First-principles data

At the PET-OMAD-S (machine-learned potential) level, Ge2C (P-3m1) shows an average volume per atom of 17 Å³ per atom.
According to WC, Na4HgAs2 (R-3m) (remark: without LO-TO splitting) has a top zone-centre optical mode of 248 1/cm.
At the r2SCAN meta-GGA level, a two-dimensional (2D) nanosheet of platinum ditelluride shows a computed bandgap of 0.8 eV.
According to DFT (PBE), LiInTe2 (P-4m2) (remark: without LO-TO splitting) has a top zone-centre optical mode of 316 1/cm.
According to DFT (PBE), Na2FI (R-3m) has a computed Eg^dir of 1.830 eV.
According to DFT (PBEsol), K2AuAs (Cmcm) (-1% biaxial strain in the (001) plane) has a lattice parameter a of 9.815 Å, a lattice parameter b of 7.471 Å, a c-axis length of 6.216 Å, a theoretical density of 5.102 g/cm^3, an average distance from each atom to its closest neighbor of 2.900 Å and a distance from gold to the closest atom in its first coordination shell of 2.490 Å.
According to rev-vdW-DF2, Bi2S3 (R-3m) (+0.75% biaxial strain in the (0001) plane) (remark: without LO-TO splitting) has a top zone-centre optical mode of 254 1/cm.
According to PET-OMAD-S (machine-learned potential), BaAu2Se2 (I4/mmm) (remark: without LO-TO splitting) has a top zone-centre optical mode of 156 1/cm.
According to PET-OMAD-S+D3(BJ) (machine-learned potential), HfGeTe4 (Cmc2_1) has an average volume per atom of 26 Å³ per atom. In the lab, it shows a volume of 29.03 Å³/atom (290 K, diffraction).
According to DFT (PBEsol), Eu3Ni4In4 (I-43m) has a ΔEf of -0.4 eV atom⁻¹.
At the PET-OMat-S (machine-learned potential) level, VNiCu (Imm2) (-1.5% uniaxial strain along [001]) shows an energy relative to the unstrained structure of 1.854 meV/atom and an applied uniaxial stress (σ > 0 for tension) of -3.595 GPa.
According to DFT (PBE), KLaCrO4 (Cmcm) (Amm2 order with 78% unlike pairs) has a density of electronic states g(E) within roughly 0.4 eV on either side of the Fermi level of 0.338 states/eV per atom, a DOS spin polarization near EF of 94.80 %, a largest local spin magnetic moment μ_spin of 1.503 Bohr magnetons and an energy per atom referenced to the I4mm atomic arrangement of -5.317 meV/atom.
At the SevenNet-l3i5 (machine-learned potential) level, PbGeCSi (R3m) shows an elastic constant C44 of 0.68 GPa.
According to DFT (PBE), monoclinic hafnium(IV) oxide has an average volume per atom of 12 Å³ per atom. In the lab, it shows a volume of 11.53 Å³/atom (diffraction).
According to DFT (PBEsol), FeNi2 (I4/mmm) has a softest optical mode frequency at q = 0 (negative if unstable) of 185.2 1/cm.
According to DFT (PBE), hafnium germanate (I-4m2) (on the lattice of HfTiO4) has an average distance from each atom to its closest neighbor of 1.959 Å and an average distance from the Ge site to its 6 nearest neighbors of 1.963 Å.
At the r²SCAN+rVV10 level, 1T-FeCl2 (P-3m1) shows a density of electronic states g(E) within roughly 0.2 eV on either side of the Fermi level of 0.698 states/eV per atom, an average vF of 1.666 10⁵ m/s, a DOS spin polarization near EF of -100 % and a largest local spin magnetic moment μ_spin of 3.608 Bohr magnetons. When FeCl2 (hexagonal, R-3m) is measured, the ordered moment is 4.4 μB (for Fe, neutron diffraction).
According to SevenNet-0 (machine-learned potential), AuCu3-type YIn3 has a modulus of rigidity (Hill average) of 11.58 GPa, an E_VRH of 32.36 GPa, an elastic constant C11 of 63.28 GPa, an elastic constant C12 of 46.88 GPa, an elastic constant C44 of 14.59 GPa and a ν_VRH of 0.397.
At the rev-vdW-DF2 level, butter of arsenic (P2_12_12_1) shows an electron effective mass m* of 1.02 m0.
According to PET-OMat-S (machine-learned potential), beta-niobium subnitride (P-31m) (-3.6% biaxial strain in the (0001) plane) has an average volume per atom of 13 Å³ per atom.
According to DFT (PBE), ordered Sc0.4In0.2Al0.4N (R-3m) (+2% uniaxial strain along [0001], other dimensions held) has an energy relative to the unstrained structure of 5.781 meV/atom and an applied uniaxial stress (σ > 0 for tension) of 8.560 GPa.
At the DFT (PBE) level, K2CuBiBr6 (Fm-3m) shows a computed Eg^dir of 1.492 eV.
According to r2SCAN meta-GGA, Sn2SiGeO8 (Immm) (+3% biaxial strain in the (001) plane, other dimensions held) has a computed bandgap of 1.0 eV.
At the GFN1-xTB (tight binding) level, ordered Si0.5Ge0.5 (Cm) (at 0.5 GPa) shows a computed bandgap of 0.3 eV. When Si0.5Ge0.5 (alloy, amorphous) is measured, the optical gap is 1.45 eV (film, hydrogenated a-Si,Ge:H, about 50 at.% Ge, glow discharge, Tauc plot).
At the DFT (PBEsol) level, FeZnPBr (Pm) (+1.6% biaxial strain in the (100) plane) shows a magnetization M of 0.0 μ_B/atom.
According to rev-vdW-DF2, tetrabromostannane (P2_1/c) (remark: doubtful) has a mh* (harmonic average over directions) of 1.203 m0.
According to DFT (PBEsol), CdHgS2 (P3m1) (-1.2% biaxial strain in the (10-10) plane) has a softest optical mode frequency at q = 0 (negative if unstable) of 30.36 1/cm.
According to DFT-LDA, ordered Mn2Ga0.5Al0.5B2 (C2/m) (+1.5% biaxial strain in the (010) plane, other dimensions held) has a magnetization M of 0.1 μ_B/atom.
At the MACE-MPA-0 (machine-learned potential) level, trimanganese tellurate (R-3) (+2% biaxial strain in the (0001) plane) (remark: not the ground state) shows an average volume per atom of 13 Å³ per atom. As measured, unstrained Mn3TeO6 (R-3) has a volume of 12.11 Å³/atom (293 K, diffraction).
According to DFT (PBEsol), Hf2ZrMoN4 (P2/m) has an average volume per atom of 11 Å³ per atom.
According to rev-vdW-DF2, GaBNSb (Pmm2) (at 1.5 GPa) has a lattice parameter a of 2.681 Å, a lattice parameter b of 3.148 Å, a c-axis length of 7.720 Å, a theoretical density of 5.513 g/cm^3, an average distance from each atom to its closest neighbor of 1.917 Å and a distance from antimony to the closest atom in its first coordination shell of 2.528 Å.
At the DFT (PBEsol) level, Tl2OsBr6 (Fm-3m) shows an average volume per atom of 29 Å³ per atom.